MS2 run on braunite (Mn7SiO12) finished: spin moment of Mn = 4.12 μB
r²SCAN run on lutetium manganite (LuMnO3) [P63cm, no. 185] finished: spin moment of Mn = 3.17 μB [measured: ordered moment = 3.3 μB (for Mn, 10 K, neutron powder diffraction)]
rev-vdW-DF2 run on C1b NiMnSb finished: spin moment of Mn = 3.58 μB, spin moment of Ni = 0.29 μB [measured: ordered moment = 3.85 μB (half-Heusler, for Mn, spin moment only, XMCD sum rules), ordered moment = 0.19 μB (for Ni, 15 K, polarized neutron scattering)]
GGA-PBEsol run on crednerite MnCuO2 finished: spin moment of Mn = 3.03 μB [measured: ordered moment = 3.03 μB (for Mn, 4 K, neutron powder diffraction)]